Computed values

PET-OMat-S (machine-learned potential) gives the (11-20) surface of NiSnAs2 in R3m (8.0 Å film) a γ_surf of 0.25 J/m².

PET-OMat-S (machine-learned potential) predicts that neutral V_{Cu} (next to 4 Al, 2 Cu and 6 Ni) in Ni3Cu3Al2 in P-4m2, tetragonal (32-atom cell, chemical potentials of the pure elements) has a defect formation energy of 1.24 eV.

DFT-r2SCAN gives V2AlC MAX phase in P63/mmc a formation energy per atom of -0.62 eV/atom. In the lab, it shows a formation enthalpy of -188.3 kJ/mol (298 K, from measured equilibrium temperature).

DFT (LDA) gives a (11-20) slab of InAl2NP2 in P3m1, trigonal (t_film = 5.6 Å) a calculated smallest direct gap of 0.637 eV.

DFT-PBE gives Sb_{Mn} in Sc2MnSe4 in I4_1/amd, tetragonal (site fraction 1/4) (remark: doubtful: the moment doesn't fit the electron count, so bands are partly filled on this k-mesh) a total magnetic moment per cell of 14.57 μ_B and a largest on-site spin moment of 4.229 μ_B.

MACE-MPA-0+D3(BJ) (machine-learned potential) gives Pb_{Bi} (site 3 of 5) in Bi5SbSe6 in P3m1, trigonal (site fraction 1/15) a substitution energy of -0.21 eV.

r2SCAN+rVV10 predicts that GeCrTe3 in R-3, rhombohedral (remark: doubtful: it includes the strain energy of another functional's geometry) has a formation energy per atom of -0.30 eV/atom.

DFT (LDA) predicts that Y4SeSTe4 in Imm2, orthorhombic has a formation energy per atom of -1.43 eV/atom.